Computed values

α-Sn (space group Fd-3m, no. 227) / r2SCAN / volume 35.4 Å³ per atom; vs experimental value: volume 34.19 Å³/atom (diffraction)
Na2CoPbO4 (space group C2/m) / PBEsol (remark: doubtful) / density of states within about 0.2 eV of the Fermi level 0.481 states/eV per atom / spin polarisation near the Fermi level -94.00 %
PbSiGe2 (space group P-4m2) / PBE (remark: doubtful) / density of states within about 0.2 eV of the Fermi level 0.101 states/eV per atom
ReSSe, 2D slab / PBE / work function 4.30 eV
tetragonal Au2LiSb2 (space group I4/mmm, no. 139) / PBEsol / density of states within about 0.2 eV of the Fermi level 0.280 states/eV per atom
orthorhombic Ga2Zn3Mn2 (space group Pnma, no. 62) / PBE / formation energy -0.01 eV per atom
orthorhombic Mo3Nb (space group Cmmm, no. 65) / r2SCAN / density of states within about 0.2 eV of the Fermi level 0.472 states/eV per atom / mean Fermi velocity 7.441 10⁵ m/s
hexagonal Si4C3Ge (space group P6_3mc, no. 186), -1.5% uniaxial strain parallel to [0001] / PBEsol / mean transverse strain 0.195 %
Ta4Nb4As3P5 (space group Pm), +1.6% uniaxial strain along [100] / PBE / density of states within about 0.4 eV of the Fermi level 0.240 states/eV per atom / energy relative to the unstrained cell 2.989 meV/atom / uniaxial stress, positive in tension 3.689 GPa
orthorhombic NbTaTiN3 (space group Imm2, no. 44), +1% uniaxial strain parallel to [010] / PBEsol / density of states within about 0.2 eV of the Fermi level 0.407 states/eV per atom / energy relative to the unstrained cell 2.107 meV/atom / uniaxial stress, positive in tension 6.590 GPa
orthorhombic Zn2CaNSb (space group Pmmm, no. 47), at a pressure of 3 GPa / PBEsol / lattice constant a 3.255 Å / lattice constant b 4.885 Å / lattice constant c 5.278 Å / density 6.067 g/cm³ / mean distance to the nearest neighbour 2.302 Å / shortest distance from Ca to its first shell of neighbours 2.442 Å
monoclinic ordered WS0.75Se1.25 (space group Cm, no. 8), under biaxial strain of -0.75% in the (100) plane / PBE+D3(BJ) / volume 18.7 Å³ per atom
2H-GaCuO2 / PET-OMAD-S (machine-learned potential) / bulk modulus 162 GPa; vs experimental value: GaCuO2 (delafossite, R-3m): bulk modulus 202 GPa (powder)
rhombohedral HfLi8O6 (space group R-3, no. 148), ε_biax = +3% in the (0001) plane, all other strains zero / LDA / computed smallest direct gap 5.149 eV
orthorhombic TaScO4 (space group Cmc2_1, no. 36), under biaxial strain of +1% in the (001) plane / PBEsol / volume 12.8 Å³ per atom
monoclinic Ni5Pd3 (space group Pm, no. 6), under biaxial strain of -1.2% in the (001) plane / PBEsol / longest distance from Pd to its first shell of neighbours 2.807 Å / strain normal to the (001) plane 1.106 %
TaW2Mo3 (space group Pm), -1.5% uniaxial strain along [100] / PBEsol / volume 15.7 Å³ per atom
VW2NbS8 (space group Pmm2), +1.6% biaxial strain in the (010) plane / PBE+D3(BJ) / density of states within about 0.4 eV of the Fermi level 0.294 states/eV per atom / spin polarisation near the Fermi level -18.89 % / largest spin moment on one atom 0.783 μB / energy relative to the unstrained cell 7.146 meV/atom / mean in-plane stress, positive in tension 4.007 GPa
trigonal Rh2PtRu3 (space group P3m1, no. 156), under biaxial strain of -3% in the (0001) plane / LDA / strain normal to the (0001) plane 2.216 %
monoclinic Ga3In4BN8 (space group Pm, no. 6) / LDA (remark: doubtful: it includes the strain energy of another functional's geometry) / formation energy -0.32 eV per atom
LaCu2In (space group Fm-3m), -3% uniaxial strain along [111] / PBEsol / lattice constant a 6.758 Å / density 8.205 g/cm³ / mean distance to the nearest neighbour 2.814 Å / shortest distance from In to its first shell of neighbours 2.782 Å / longest distance from In to its first shell of neighbours 2.974 Å / mean transverse strain 1.099 %; vs experimental value: unstrained LaCu2In (Fm-3m): a = 6.845 Å (diffraction)
hexagonal CoRh (space group P-6m2, no. 187), under biaxial strain of +1% in the (0001) plane / PBEsol / density of states within about 0.2 eV of the Fermi level 1.157 states/eV per atom / mean Fermi velocity 3.434 10⁵ m/s / spin polarisation near the Fermi level -17.77 % / largest spin moment on one atom 1.979 μB
monoclinic NiCoB2 (space group P2_1/m, no. 11) / PBE / density of states within about 0.2 eV of the Fermi level 0.466 states/eV per atom
tetragonal AlScLa2O6 (space group P4/mmm, no. 123), at a pressure of 10 GPa / PBE / volume 11.7 Å³ per atom